formula; space group; case; experiment; functional; remark; result
Cd2SiTe4; I-42m; (211) surface; -; DFT (r2SCAN); -; surface energy 0.30 J/m2
LiO4TiV; Imma, no. 74; (001) surface; -; r2SCAN+U+rVV10; -; surface energy 1.29 J/m2
MgInF5; C2/c; -; -; r2SCAN+rVV10; -; "elongation of the equilibrium shape 1.494; flatness of the equilibrium shape 1.07; share of the equilibrium shape on its main form of face 45 %; mean surface energy of the equilibrium shape 0.68 J/m²; formation energy of a 5 nm particle -3.181 eV per atom; sphericity of the equilibrium shape 0.88"
As7S48Sb24Y; Cm, no. 8; NM calculation; -; r2SCAN+D4; -; density 4.32 g/cm³
anti-bixbyite Mg3N2; -; Bi_Mg center; -; the study of a defect in HSE06 (with r2SCAN's lattice and size correction); -; defect's deepest level by HSE06, from the nearer band edge 1.00 eV
Cs3ScSe3; P21/c, no. 14; -; -; DFT (r2SCAN); -; magnetic moment 0.00 μB/atom
SSeSn; P21/c, no. 14; -; -; r2SCAN+rVV10; -; "shear modulus 8 GPa; Young's modulus 20 GPa"
Al2MgO4; Imma, no. 74; -; Al2MgO4 (spinel, Fd-3m): formation enthalpy -2299.3 kJ/mol (298 K); DFT (r2SCAN); -; formation energy -3.20 eV/atom
Ga2Sc3Tc; P-3m1, no. 164; -; -; DFT (r2SCAN); -; formation energy -0.63 eV/atom
tetragonal CaO6Sr2W; -; -; CaO6Sr2W (double perovskite, P21/c): band gap 3.51 eV (powder, optical gap quoted from earlier work); hybrid DFT (HSE06); -; "computed least direct gap 4.64 eV; computed band gap with spin-orbit coupling 4.59 eV; density 5.95 g/cm³; energy above competing phases 19 meV/atom"
Rh2AuSn4; C2/m; (510) surface; -; DFT (r2SCAN); -; work function 4.52 eV
As2CaSn2; R-3m, no. 166; (0001) surface; -; r2SCAN+rVV10; -; ionization potential 3.77 eV
Sc4Ge2C; I4/mmm; -; -; DFT-PBEsol; -; bulk modulus 97 GPa
cubic CZr; -; dilute Ni impurity; -; DFT (r2SCAN); -; "heat of solution of Ni 1.99 eV; heat of solution of Ni at saturation 2.34 eV; change of volume by one atom of Ni 8.8 Å³"
AgS2Y; R3m, no. 160; (11-20) surface; -; RPBE; relaxed again to a volume 10% larger than its try's; adsorption energy of H by RPBE 1.26 eV
AuGa; P21/m, no. 11; -; -; DFT (r2SCAN); -; bulk modulus 99 GPa